DFT results

Experiment gives unstrained Ag3AuSe2 (I4132) a band gap of 0.9 eV (powder, diffuse reflectance).
Task: estimate the r2SCAN result for Ag$_{3}$AuSe$_{2}$ in R32, No. 155 (uniaxial [11$\bar{2}$0] strain of +2%, laterally clamped).
Answer: computed E$_{g}$ (direct) 0.695 eV

Experimentally, MgO (Fm-3m) has a band gap of 7.8 eV.
Q: What does GW (G₀W₀@LDA) give for MgO in Fm-3m?
A: The computed E$_{g}$ (direct) is 7.513 eV.

Task: estimate the HSE06 result for Sr$_{3}$La$_{4}$O$_{9}$ in R32, No. 155.
Answer: computed E$_{g}$ (direct) 4.585 eV

In the lab, unstrained HgS (hexagonal, P3121) shows a band gap of 2.0 eV (300 K).
Q: What does rVV10 give for cinnabar (HgS) in P3$_{2}$21, No. 154 ((11$\bar{2}$0) biaxial strain, ε = -0.8%)?
A: The computed E$_{g}$ (direct) is 1.143 eV.

Q: What does HSE06+D3 give for ZrS2Br2 in C2/m (+2% biaxial strain in the (001) plane)?
A: The computed E$_{g}$ (direct) is 2.404 eV, the elastic strain energy is 5.097 meV atom⁻¹ and the average in-plane stress (tensile positive) is 1.542 GPa.

Q: What does HSE06 give for RbCdBiF$_{6}$ in P312, No. 149 (lattice fixed to that of RbHgBiF$_{6}$)?
A: The computed E$_{g}$ (direct) is 6.041 eV.

Q: What does HSE03 give for Sc$_{3}$In$_{3}$GaN$_{7}$ in R3m, No. 160?
A: The computed E$_{g}$ (direct) is 1.832 eV.

Q: What does r²SCAN+D4 give for S in C2/m, No. 12?
A: The computed E$_{g}$ (direct) is 1.410 eV.

Q: What does LDA give for orthorhombic SiS$_{2}$ in Ibam, No. 72 (uniaxially strained by +1.5% along [100])?
A: The computed E$_{g}$ (direct) is 3.107 eV.

Q: What does HSE06 give for Cd$_{4}$SSe$_{3}$ in R3m, No. 160 ((0001) biaxial strain, ε = +2%)?
A: The computed E$_{g}$ (direct) is 1.471 eV, the elastic strain energy is 6.237 meV atom⁻¹ and the average in-plane stress (tensile positive) is 1.753 GPa.

Task: estimate the PBEsol result for CdZnSeTe in Cc, No. 9.
Answer: computed E$_{g}$ (direct) 0.743 eV

Q: What does revTPSS give for Ag2Li2SrP2 in R-3m (on the lattice of Na2Li2SrP2) (remark: doubtful: the gap is so narrow that the bands may be crossed or inverted)?
A: The computed E$_{g}$ (direct) is 0.075 eV.